MnRuAs in P-62m, #189, neutral vacancy on the Mn sublattice, Mn-rich
functional: r2SCAN meta-GGA
energy of formation: 0.75 eV

CdTi4N3 in P63/mmc, (10-10) surface
functional: DFT-LDA
surface energy per unit area: 2.14 J m-2

LaLu15O16Se8 in Cm, (010) surface
functional: r2SCAN meta-GGA
surface energy per unit area: 1.04 J m-2

CuCdAlTe3 in Cm, #8
functional: HSE06+D3
ΔH_f: -0.41 eV atom⁻¹

Sr3Zr2O7 in I4/mmm, #139
functional: r²SCAN+rVV10
magnetization M: 0.00 Bohr magnetons per atom

Cu2ZrSn in P6_3/mmc, #194, (10-11) surface
functional: r2SCAN meta-GGA
surface energy per unit area: 1.55 J m-2

Mg2ZnO3 in P-3m1, #164
functional: r2SCAN meta-GGA
shear modulus: 104 GPa
Young modulus: 261 GPa

Ti2CS MAX phase, (0001) surface
functional: r²SCAN+rVV10
surface energy per unit area: 2.00 J m-2

CaZrMn4Si4 in P4/mmm, #123
functional: r2SCAN meta-GGA
mass per unit volume: 5.03 g/cm³
energy above the convex hull of competing phases: 44 meV per atom
crystal binding energy relative to isolated atoms: 4.45 eV atom⁻¹
DOS at E_F: 0.36 per eV per atom

AuCu3-type YTl3 in Pm-3m, #221
functional: r2SCAN meta-GGA
shear modulus: 18 GPa
Young modulus: 50 GPa

Mo3C2 in R-3c
functional: DFT (PBEsol)
bulk modulus B: 320 GPa

HfZrIr in Fmmm, #69, (1 0 1) surface
functional: r2SCAN meta-GGA
surface energy per unit area: 2.11 J m-2

SrCu6Si2 in P4/mmm, #123
functional: r2SCAN meta-GGA
bulk modulus B: 107 GPa

SnBr2F2 in C2/c, #15
functional: r²SCAN+rVV10
calculated E_g: 2.41 eV

zinc blende SnGe, (1 1 1) surface
functional: r2SCAN meta-GGA
surface energy per unit area: 1.02 J m-2

Ti3V2Ge3 in P6_3/mcm, #193
functional: r2SCAN meta-GGA
smallest unscreened plasma frequency for any polarisation direction: 1.44 eV
maximum plasma frequency over all directions: 2.47 eV
plasma frequency ω_p along a: 1.44 eV
plasma energy along the b direction: 1.44 eV
plasma frequency for light polarized along c: 2.47 eV
√⟨v_F²⟩: 2.19 10⁵ m/s

Pd2B in Pnnm
functional: r2SCAN meta-GGA
atomic volume: 12.7 Å3/atom
experiment: volume 12.47 Å³/atom (diffraction)

Tl2HgTe2 in Pbam, #55
functional: r²SCAN+rVV10
atomic volume: 34.2 Å3/atom

YGe3 in Cmcm, #63, (1 5 0) surface
functional: r2SCAN meta-GGA
surface energy per unit area: 0.96 J m-2

La3AlO6 in Cmc21
functional: r2SCAN meta-GGA
atomic volume: 15.6 Å3/atom

InSb2Te in P4/mmm, #123, (1 0 0) surface
functional: RPBE
ΔE_ads(CO) at the RPBE level: -0.02 eV

Ag2Al2TeSe3 in C2, #5, (1 0 1) surface
functional: r2SCAN meta-GGA
remark: on (101), next to Al and Se
DFT-r2SCAN reaction barrier for H2 dissociation from the adsorbed molecular precursor: 0.71 eV
ΔE‡_diss from H2(g) (r²SCAN): 0.653 eV
r2SCAN energy of H2 fragments coadsorbed on neighboring sites: -0.11 eV
E_TS(H2 dissociation, r²SCAN): 0.65 eV

La2ZnO4 in Cmce, #64
functional: r²SCAN+rVV10
mass per unit volume: 6.97 g/cm³
energy above the convex hull of competing phases: 43 meV per atom
crystal binding energy relative to isolated atoms: 6.18 eV atom⁻¹

PrCuAl2 in R-3m, #166, (0001) surface
functional: r2SCAN meta-GGA
r2SCAN molecular adsorption energy of CH4: -0.23 eV

Ta2Ge in Pnma, interstitial F
functional: r2SCAN meta-GGA
F binding energy (one added atom): 0.84 eV
volume occupied by a single inserted F atom: 9.4 Å³
ΔM_tot of the cell on adding one F atom: 0.00 μB

Fe7Si4O16 in P2_1/c, #14
functional: r2SCAN meta-GGA
maximum local moment m_max: 3.71 μB
spontaneous magnetization: 0.00 T
lowest energy among non-FM spin configurations, referenced to FM: -38 meV per magnetic atom

InSbSe3 in Pnma, #62
functional: HSE06+D3
magnetization M: 0.00 Bohr magnetons per atom

HZO (HfZrO4) in P-1, #2, Ta substitutional on Hf
functional: the study of a defect in HSE06 (with r²SCAN's lattice and size correction)
donor level below the CBM (HSE06): 0.92 eV
acceptor transition level of the defect above the valence band maximum (HSE06): 5.01 eV
deepest defect level from the nearest band edge (HSE06): 0.92 eV

Mg7Tl5 in C2/m
functional: r²SCAN+rVV10
ΔH_f: -0.01 eV atom⁻¹

InGaBi2 in I-42d, #122
functional: r²SCAN+rVV10
ΔH_f: -0.01 eV atom⁻¹

KAsSe2 in Cc, #9
functional: r²SCAN+rVV10
mass per unit volume: 3.73 g/cm³
energy above the convex hull of competing phases: -16 meV per atom
crystal binding energy relative to isolated atoms: 3.06 eV atom⁻¹

Ca7PtSn4Se16 in P-1, #2
functional: HSEsol
calculated E_g: 0.97 eV